DFT results

When a magnesium substitutional on silver (MgAg) in L12 Ag3In (1 out of 24) is calculated with GGA-PBEsol (remark: doubtful), the substitution energy is -0.41 eV.
When a bismuth substitutional on tellurium (BiTe) (site 2 of 3) in trigonal Mo2SeTe3 (P3m1, #156) (dopant: Bi, 16.7%) is calculated with rev-vdW-DF2, the theoretical energy of the lowest unoccupied state relative to the highest occupied state is 0.000 eV.
When a neutral gallium antisite on the tellurium site (GaTe) (site 1 of 4) in a sheet of Ga3Te2Se (pure-element reservoirs, 36-atom supercell) is calculated with PBE+D4 (remark: doubtful: it includes the strain energy of another functional's geometry), the formation enthalpy is 2.21 eV.
We ran HSE06@PBE on CdZnTe2 (R3m) and found that its theoretical Eg^dir is 1.335 eV.
In experiments on undoped SnCl2 (Pnma), the band gap is 3.9 eV (300 K, diffuse reflectance). We ran HSE06@PBE on an antimony substitutional on tin (SbSn) in cotunnite-type SnCl2 (Pnma, #62) (1 out of 8) and found that its theoretical maximum gap around the Fermi energy is 1.651 eV, its theoretical energy of the lowest unoccupied state relative to the highest occupied state is 1.496 eV, its net spin magnetisation per cell is 1 μB and its maximum local spin moment is 0.314 μB.
As measured, SnSe (Pnma) has a band gap of 0.9 eV (orthorhombic GeS type). We ran HSEsol on alpha-SnSe (Pnma) and found that its theoretical energy gap is 1.04 eV.
We ran GGA-PBEsol on monoclinic Ni2GeSi(010) surface (P2_1/m, #11) (6.8 Å thick) and found that its D(E) averaged from about 0.2 eV below to about 0.2 eV above EF is 0.446 states/eV per atom.
When trigonal NbMoS4 (P-3m1, #164) is calculated with r2SCAN meta-GGA (remark: doubtful), the D(E) averaged from about 0.4 eV below to about 0.4 eV above EF is 0.342 states/eV per atom.
When rhombohedral Al2CS(11-20) surface (R3m, #160) (6.9 Å thick) is calculated with HSEsol, the E_vac − E_CBM is 3.52 eV.
When a slab model of the (0001) surface of Si3N4 (around 7 angstroms thick, outermost nitrogen swapped out for antimony) is calculated with GGA-PBE, the E_vac − E_CBM is 3.70 eV.
When an antimony substitutional on niobium (SbNb) in hexagonal NbWS4 (P-6m2, #187) (1 out of 4) is calculated with rVV10, the D(E) averaged from about 0.4 eV below to about 0.4 eV above EF is 0.244 states/eV per atom.
When hexagonal La7Sc (P-6m2, #187) is calculated with r2SCAN meta-GGA (remark: doubtful: the cell and its end members may not have kept one structure), the ΔE_mix vs. P63/mmc Sc and P63/mmc La is 19.04 meV atom⁻¹.
We ran GGA-PBEsol on trigonal Cd3MgZn2Te6 (P31m, #157) and found that its mass per unit volume is 5.459 g/cm^3, its average nearest-neighbor distance is 2.704 Å, its cell length a is 7.753 Å, its lattice constant c is 7.350 Å, its mean interatomic distance between zinc and its 4 nearest neighbouring atoms is 2.653 Å and its mean interatomic distance between magnesium and its 4 nearest neighbouring atoms is 2.817 Å.
When rhombohedral CuInSSe (R3m, #160) is calculated with PET-OMAD-S (machine-learned potential), the elastic stiffness coefficient c44 is 9.42 GPa, the VRH Poisson's ratio is 0.358, the longitudinal acoustic velocity (polycrystalline average) is 3.894 km/s, the transverse wave speed cT in a polycrystalline solid is 1.829 km/s and the Debye characteristic temperature from elastic data is 218.5 K.
We ran HSE06@PBE on cubic Li2O(111) surface (Fm-3m, #225) (5.3 Å thick) and found that its theoretical Eg^dir is 4.182 eV.
We ran GGA-PBEsol on tetragonal In3P2As(100) surface (I-4m2, #119) (8.4 Å thick) and found that its E_vac − E_CBM is 4.01 eV.
We ran MEAM (force field) on the (10-10) surface of PdCo2 (P-3m1) (6.8 Å film) and found that its surface formation energy is 2.01 J/m².
In experiments on In (phase not stated), the mean surface energy is 0.674 J/m² (high temperature, printed temperature unit doubtful). We ran r²SCAN+rVV10 on hexagonal In(0001) surface (P6_3/mmc, #194) (13.8 Å thick) and found that its surface formation energy is 0.53 J/m².
When a sheet of Sb2Te3 (under -2% of biaxial strain in its plane) is calculated with GGA-PBE, the cell length a is 4.224 Å and the geometric thickness (center to center of the outermost atoms) is 7.551 Å.
We ran r2SCAN meta-GGA on AlInGaSb3 (P1) and found that its mass per unit volume is 5.142 g/cm^3, its average nearest-neighbor distance is 2.686 Å, its cell length a is 7.674 Å, its b-axis length is 7.675 Å, its lattice constant c is 8.533 Å and its mean interatomic distance between indium and its 4 nearest neighbouring atoms is 2.822 Å.
When monoclinic SnGeSi(110) surface (C2/m, #12) (7.9 Å slab, dangling bonds saturated with H) is calculated with GGA-PBE, the surface energy referenced to the bulk and molecular H2 is 0.420 J/m².
We ran r2SCAN meta-GGA on monoclinic Na6ZnGe2 (C2/m, #12) and found that its mean atomic volume is 24.6 Å³ per atom.
When orthorhombic ThReB4(010) surface (Cmmm, #65) (9.5 Å thick) is calculated with r2SCAN meta-GGA, the average nearest-neighbor distance is 2.026 Å, the film thickness t from the outermost nuclear positions is 8.567 Å and the shortest nearest-neighbor distance is 1.753 Å.
When an isolated sheet of monoclinic Hf3SnSe2S6 (C2/m, #12) (1 layer thick) is calculated with r²SCAN+rVV10, the theoretical energy gap is 0.32 eV.